Calculated properties

Within HSE06, tetragonal yttrium pyrogermanate is found to have a calculated minimum direct energy gap of 5.840 eV.
Within ωB97X, HfGeN₂O (Cc) ((001) plane strained biaxially by -0.5%) is found to have a calculated minimum direct energy gap of 9.259 eV.
Within HSE06, MgGaF₅ (C2/c) ((100) plane strained biaxially by -2.4%) is found to have a calculated minimum direct energy gap of 7.985 eV, a harmonic average of the effective mass of holes over crystal directions of 3.473 m₀, a strain energy per atom of 10.13 meV atom⁻¹ and a mean biaxial stress (tension positive) of -5.602 GPa.
Within rev-vdW-DF2, 4H-SnS2 (P63mc) (+1% uniaxial strain along [11-20]) is found to have a calculated minimum direct energy gap of 1.317 eV. Measurements on unstrained SnS2 (CdI2 type (C6), P-3m1) find a smallest direct gap of 2.88 eV (direct transition, optical absorption).
Within B1WC, xenon difluoride (XeF₂) (I4/mmm) (at a pressure of 8 GPa) is found to have a calculated minimum direct energy gap of 3.543 eV.
Within rMGGAC, SiGe (Pnnm) (on the lattice of SiSn) is found to have a calculated minimum direct energy gap of 0.639 eV.
Within evGW0@r2SCAN, AgCdPS₄ (I-4) (using the NaCdPS₄ cell parameters) is found to have a calculated minimum direct energy gap of 3.546 eV.
Within GGA-PBEsol, Pb₄CdS₃Se₂ (I4/mmm) (-1.2% uniaxial deformation along [001]) is found to have a calculated minimum direct energy gap of 0.311 eV.
Within HSE06, titanium orthosilicate (TiSiO₄) (I-4m2) is found to have a calculated minimum direct energy gap of 4.015 eV.
Within HSE06, Lu₂GeTe (I-42d) is found to have a calculated minimum direct energy gap of 0.920 eV.
rocksalt magnesium telluride (+1% uniaxial deformation along [001]) was studied in TPSS, where its calculated minimum direct energy gap equals 2.392 eV. In experiments on unstrained MgTe (F-43m), the band gap is 3.67 eV (2 K).
Within HSE06, ordered Sn₀.₅Ge₀.₅Se₀.₅Te₀.₅ (Pm) (+3% biaxial strain in (001), no Poisson relaxation) is found to have a calculated minimum direct energy gap of 1.183 eV.
Within HSE06, Cd₃Mg₃SSe₅ (Cm) is found to have a calculated minimum direct energy gap of 2.517 eV.
Within r²SCAN, Sr₄Ti₃O₁₀ (I4/mmm) is found to have a calculated minimum direct energy gap of 2.629 eV.
Within HSE06, tetragonal WO3 (P4/ncc) (+1.2% uniaxial strain along [100]) is found to have a calculated minimum direct energy gap of 1.693 eV. As measured, unstrained WO3 (P21/c) has a smallest direct gap of 3.5 eV (direct optical gap, photoelectrochemical).
Be₃CdHg₃S₇ (R3m) was studied in HSE06, where its calculated minimum direct energy gap equals 1.214 eV.